compound, space group, system, method, remark, result, measured
strontium magnesium tin oxide (SrMg₅Sn₂O), Cm, -, GGA-PBEsol, -, density of states within about 0.2 eV of the Fermi level 0.324 states/eV per atom, -
Zr₅Se₆Te₄, P3̄m1, (0001) plane strained biaxially by +0.5%, r²SCAN, -, density of states within about 0.4 eV of the Fermi level 0.232 states/eV per atom, -
Li₅NI₂, Immm, in the Li₅NBr₂ lattice, LAK, -, mean electron mass 0.41 electron masses, -
rhombohedral B₁₃N₂, -, -, GGA-PBEsol, -, volume 7.1 Å³ per atom, "volume = 7.00 Å³/atom (297 K, diffraction)"
Ge₅H₁₀N₂Te₂, C2/c, at p = 6 GPa, rVV10, -, hole mass (harmonic mean over directions) 0.892 m_e, -
lanthanum tantalum oxide (LaTaO₄), Pbca, -, rev-vdW-DF2, -, theoretical smallest direct gap 2.651 eV, -
Ni2BiCuIn8, P422, -, PET-OMat-S (machine-learned potential), -, volume 22.4 Å³ per atom, -
barium silver antimonide (Ba₃Ag₂Sb₄), C2/m, strained +4.5% in shear between [001] and [010], PET-MAD-S 1.6 (machine-learned potential), -, energy relative to the unstrained cell 3.076 meV/atom; shear stress 0.648 GPa, -
CoSn intermetallic, Pm3̄m, -, M06-SX, -, density of states within about 0.2 eV of the Fermi level 0.243 states/eV per atom; spin polarisation near the Fermi level 13.29 %; largest spin moment on one atom 1.465 μB, -
Sc₃Zn intermetallic, Pm3̄m, -, optPBE-vdW, -, density of states within about 0.2 eV of the Fermi level 1.555 states/eV per atom; mean Fermi velocity 1.660 10⁵ m/s; shear modulus (Hill average) 33.68 GPa; Young's modulus (Hill average) 85.00 GPa; elastic constant C11 95.40 GPa; elastic constant C12 41.58 GPa, -
Sc₅RhPd₄ intermetallic, P4/mmm, -, MACE-MPA-0 (machine-learned potential), -, lowest optical phonon at the zone centre (negative if imaginary) 47.36 cm⁻¹, -
InB₂N₃, P6̄m2, -, rVV10, -, volume 11.8 Å³ per atom, -
GdCuIn intermetallic, P6̄2m, -, r²SCAN, -, net moment 2.47 μB per atom, -
TaW₃S₅Te₃, P3m1, -, HSE06+D3(BJ), doubtful: it includes the strain energy of another functional's geometry, energy of formation -0.67 eV per atom, -
ruthenium silicide (Ru₅Si₃), Cmmm, in the Co₅Si₃ lattice, r2SCAN-L, -, density of states within about 0.2 eV of the Fermi level 0.914 states/eV per atom, -
CoSbTe, Pmn2₁, in the IrSbTe lattice, WC, -, density of states within about 0.2 eV of the Fermi level 0.336 states/eV per atom, -
T′-phase La₂CuO₄, -, strained +3.6% in shear between [001] and [110], PBEsol+DMFT, -, largest lasting moment of a d shell in the paramagnet 0.151 μB; largest instantaneous moment of a d shell 0.726 μB; mass enhancement of the quasiparticles 1.441, -
Rb₄BeAsP, P1, -, PET-MAD-S 1.6 (machine-learned potential), -, volume 37.0 Å³ per atom, -
Ti2CrIr2NiGa2, P-4m2, -, PBEsol+DMFT, -, largest lasting moment of a d shell in the paramagnet 1.498 μB; largest instantaneous moment of a d shell 2.420 μB; mass enhancement of the quasiparticles 2.172, -
Fe₃Mn intermetallic, P2/m, -, rev-vdW-DF2, -, volume 10.9 Å³ per atom, -
MgCu₂SiSe₄, I4̄2m, -, HSE, -, mean electron mass 0.17 electron masses, -
ScNi₂Zn intermetallic, P4/mmm, -, r²SCAN, -, density 6.987 g/cm³; mean distance to the nearest neighbour 2.564 Å; lattice constant a 3.109 Å; lattice constant c 5.599 Å; mean distance from the Sc site to its 14 nearest neighbours 2.822 Å, -
ilmenite-type ZnSiO₃, -, "+3.6% [0001] uniaxial strain, lateral dimensions fixed", SOGGA, -, mean electron mass 0.32 electron masses, -
TiSnS₂Se₂, C2/m, (100) plane strained biaxially by +1.6%, HISS, -, density of states within about 0.2 eV of the Fermi level 0.044 states/eV per atom, -